## ordered SnS₁.₅Se₀.₅ (P3m1)
MACE-MPA-0+D3(BJ) (machine-learned potential) results
remark: without LO-TO splitting
top zone-centre optical mode: 340 cm-1

## L10 VIr, -0.75% (001) biaxial strain
PBE results
remark: without LO-TO splitting
top zone-centre optical mode: 241 cm-1

## SbGaN₂ (P3m1)
PBE results
remark: without LO-TO splitting
top zone-centre optical mode: 634 cm-1

## TaS2, sheet, +1.5% biaxial strain in its plane
PBEsol results
remark: without LO-TO splitting
top zone-centre optical mode: 368 cm-1

## ordered GaP₀.₅As₀.₅ (P3m1)
GFN1-xTB (tight binding) results
remark: without LO-TO splitting
top zone-centre optical mode: 301 cm-1

## TiCr2MoN4 (Pmm2)
SevenNet-0 (machine-learned potential) results
remark: without LO-TO splitting
top zone-centre optical mode: 604 cm-1

## HfMn₆Ga₆ (P6/mmm)
PET-OMat-S (machine-learned potential) results
remark: without LO-TO splitting
top zone-centre optical mode: 324 cm-1

## Ca₂VN₃ (C2/c), at 2 GPa
PBEsol results
remark: without LO-TO splitting
top zone-centre optical mode: 946 cm-1

## RbLuAg₈Sb₄ (C2/m)
PET-OMAD-S (machine-learned potential) results
remark: without LO-TO splitting
top zone-centre optical mode: 178 cm-1

## ordered Hf₀.₂₅Zr₀.₇₅O₂ (P4̄2m)
PBEsol results
remark: without LO-TO splitting
top zone-centre optical mode: 707 cm-1

## B2 AlRu (Pm3̄m)
PBE results
remark: without LO-TO splitting
top zone-centre optical mode: 309 cm-1

## NaAu₂ (Fd3̄m)
PBE results
remark: without LO-TO splitting
top zone-centre optical mode: 190 cm-1

## rhombohedral LiNbO₃ (R3c), -2% [11̄00] uniaxial strain
r2SCAN results
remark: without LO-TO splitting
top zone-centre optical mode: 892 cm-1
lab value: unstrained LiNbO3 (R-3): highest zone-centre phonon 738 cm⁻¹ (powder, Raman scattering)

## NbNi₉Zn₂ (P4/mmm)
PET-OMat-S (machine-learned potential) results
remark: without LO-TO splitting
top zone-centre optical mode: 268 cm-1

## WC-type MoN (P-6m2)
vdW-DF-cx results
remark: without LO-TO splitting
top zone-centre optical mode: 510 cm-1

## Fe₂WMoO₈ (P2)
PET-OMat-S (machine-learned potential) results
remark: without LO-TO splitting
top zone-centre optical mode: 838 cm-1

## V2MoRu (Fm-3m), at 6 GPa
r2SCAN results
remark: without LO-TO splitting
top zone-centre optical mode: 265 cm-1

## AlCu (P-6m2), +1% uniaxial strain along [1-100]
EAM (force field) results
remark: without LO-TO splitting
top zone-centre optical mode: 305 cm-1

## ordered Zn₀.₇₅Hg₀.₂₅Se (Pm)
PET-OMat-S+D3(BJ) (machine-learned potential) results
remark: without LO-TO splitting
top zone-centre optical mode: 227 cm-1

## W₂Mo (P3̄m1), +1.5% (0001) biaxial strain
PET-MAD-S 1.6 (machine-learned potential) results
remark: without LO-TO splitting
top zone-centre optical mode: 192 cm-1

## GaAs, [110], [001] shear strain component = +4.5%
PBEsol results
remark: without LO-TO splitting
top zone-centre optical mode: 273 cm-1
lab value: unstrained GaAs (F-43m): highest zone-centre phonon 268.2 cm⁻¹ (far-infrared ellipsometry)

## tetragonal SrTiO₃, -2.4% (001) biaxial strain
PBE results
remark: without LO-TO splitting
top zone-centre optical mode: 816 cm-1
lab value: unstrained SrTiO3 (cubic perovskite, Pm-3m): highest zone-centre phonon 546 cm⁻¹ (earlier experimental reports)

## ordered Hf₀.₅Zr₀.₅S₂ (P3̄m1)
PBE+D3(BJ) results
remark: without LO-TO splitting
top zone-centre optical mode: 346 cm-1

## CHf₃O₈ (R3m)
MACE-MPA-0 (machine-learned potential) results
remark: without LO-TO splitting
top zone-centre optical mode: 1048 cm-1